Computed values

Crystal	Space group	Case	lab value	Functional	Result
PtZn3Al	P213, No. 198	-	-	r²SCAN+rVV10	top edge of the filled d states -2.88 eV
NaMn4AsS3	P4mm	-	-	r2SCAN	calculated band gap 0.07 eV
LuPtSn	F-43m, No. 216	-	-	r2SCAN	volume 23.1 Å³/atom
CoVCl6	R-3, No. 148	-	-	r²SCAN+U+rVV10	density 3.24 g/cm³; energy above competing phases 69 meV/atom
rubidium tetrafluoroaurate(III) (RbAuF4)	I4/mcm, No. 140	-	-	r2SCAN	calculated least direct gap 3.05 eV
CuMnO3	Pnma, No. 62	-	-	r2SCAN	density 5.51 g/cm³; cohesive energy 4.55 eV/atom; states at Fermi level 0.296 per eV per atom
LaPdCd4	Cmcm	-	-	PBE	magnetic moment 0.00 μB/atom
U2VN4	I4/mmm, No. 139	-	-	r2SCAN	density 11.20 g/cm³; energy above competing phases 131 meV/atom; cohesive energy 6.41 eV/atom; states at Fermi level 0.69 per eV per atom
LaYN2	R-3m, No. 166	-	-	r2SCAN	formation energy -1.70 eV/atom
Ca2MnFe2O8	C2	-	-	r²SCAN+U	largest atomic moment 3.87 μB; magnetisation 0.00 T; lead of parallel spins over the best other order -33 meV per magnetic atom
perovskite GdVO3	-	-	-	r²SCAN+U	largest atomic moment 6.84 μB; magnetisation 1.01 T; lead of parallel spins over the best other order -21 meV per magnetic atom
calcium pentafluoroaluminate (CaAlF5)	Pnma, No. 62	compare: mixture	CaAlF5 (C2/c): volume = 13.09 Å³/atom (diffraction)	RPBE	volume in RPBE 14.26 Å³ per atom; formation energy in RPBE -3.593 eV per atom
KAuS	Cmcm	-	-	r2SCAN	density 5.38 g/cm³; energy above competing phases -20 meV/atom; cohesive energy 3.29 eV/atom
CsFeGeO4	P63	-	-	r2SCAN	largest atomic moment 3.70 μB; magnetisation 0.00 T; lead of parallel spins over the best other order -21 meV per magnetic atom
BaYCuTe3	Cmcm	-	-	PBE	magnetic moment 0.00 μB/atom
FeAl3O6	Cm, No. 8	-	-	r²SCAN+U	shear modulus 97.9 GPa; Young's modulus 251 GPa